formula & symmetry & case & functional & remark & volume [Å³ per atom] & measured \\
\hline
intermetallic V$_3$Pd$_2$Pt & P4/mmm & - & MACE-MPA-0 (machine-learned potential) & - & 14.2 & - \\
intermetallic EuPtAl$_2$ & Cmcm & - & PBEsol & - & 20.0 & - \\
Mg$_3$PN$_3$ & P6$_3$/mmc & P = 1.5 GPa & PBEsol & - & 12.9 & - \\
N-Nb$_2$O$_5$ & - & -1.5% (100) biaxial strain & PET-OMAD-S (machine-learned potential) & - & 13.9 & unstrained Nb2O5 (C2/c): volume 11.91 Å³/atom (diffraction) \\
K2MgCl2I2 & I4/mmm & at 1.5 GPa & WC & - & 29.2 & - \\
niobium ruthenium oxide NbRu$_3$O$_8$ & C2/m & P = 5 GPa & PBEsol & - & 10.5 & - \\
zinc gallium tin nitride ZnGa$_2$SnN$_4$ & Pm & - & r2SCAN & - & 12.4 & - \\
ordered Hg$_{0.5}$Zn$_{0.5}$Se & Cm & uniaxially strained by -1.5% along [11$\bar{2}$0] & Stillinger-Weber (force field) & - & 25.1 & - \\
intermetallic PdAgZnAl & P4/nmm & - & MACE-MPA-0 (machine-learned potential) & - & 15.3 & - \\
NbMnRuGa & F-43m & -3% biaxial strain in the (001) plane & LDA & - & 13.1 & - \\
intermetallic Co$_4$Pt$_5$ & I4/mmm & - & PBEsol & - & 13.2 & - \\
CaIn2Te4 & I422 & -1.5% biaxial strain in the (001) plane & r2SCAN & - & 33.8 & - \\
La$_4$SbP$_2$Te & P2/m & - & r2SCAN+SOC & - & 31.1 & - \\
NiAg4Al5 & P3m1 & - & EAM (force field) & doubtful: it relaxed to a cell whose proportions differ from the given one's by over 8% & 16.3 & - \\
Ti4MoCu3 & P4/mmm & -0.8% uniaxial strain along [100] & EAM (force field) & - & 15.2 & - \\
intermetallic EuIn$_2$ & Imma & - & r2SCAN & - & 28.2 & EuIn2 (P63/mmc): volume 28.11 Å³/atom (diffraction) \\
LaF2I & R-3m & -3% biaxial strain in the (0001) plane & r2SCAN+D3(BJ) & - & 21.1 & - \\
nickel copper silicide Ni$_5$CuSi$_4$ & P4/mmm & - & N12 & - & 11.2 & - \\
CuSrTeF & P4/nmm & - & PBEsol & - & 20.0 & - \\
intermetallic Ti$_3$MoAl$_2$ & P$\bar{3}$m1 & uniaxially strained by +0.75% along [0001] & r2SCAN & - & 16.0 & - \\
MgPdO3 & P63/mmc & - & PBEsol & - & 15.7 & - \\
LiHF$_2$ & R$\bar{3}$m & - & LC-ωPBE & - & 8.5 & - \\
CdGeTeO6 & P312 & - & r2SCAN-L & - & 12.1 & - \\
Pb5CdSe3Te3 & P3m1 & - & r2SCAN & - & 30.9 & - \\
C$_{10}$H$_{14}$MgN$_4$O$_8$ & P$\bar{1}$ & - & rVV10 & - & 9.3 & volume 9.69 Å³/atom (293 K, diffraction) \\
skutterudite Os$_4$LaAs$_{12}$ & - & P = 3 GPa & PET-OMAD-S (machine-learned potential) & - & 17.9 & - \\
cesium copper iridium bromide Cs$_2$CuIrBr$_6$ & Fm$\bar{3}$m & - & MACE-MPA-0 (machine-learned potential) & - & 30.2 & - \\
titanium cobalt boride TiCoB$_2$ & P2$_1$/c & - & PET-OMat-S (machine-learned potential) & - & 9.2 & - \\
intermetallic WCo$_2$Zn & P4/mmm & -1.6% (001) biaxial strain & LDA & - & 11.6 & - \\
hafnium aluminum fluoride HfAl$_2$F$_8$ & C2/m & - & PBEsol & - & 13.6 & - \\
beta1-ThK$_2$F$_6$ & - & - & PET-OMat-S (machine-learned potential) & - & 16.6 & - \\
In$_5$As$_3$S$_3$ & Pmm2 & +1.2% (010) biaxial strain & PET-MAD-S 1.6 (machine-learned potential) & - & 29.1 & - \\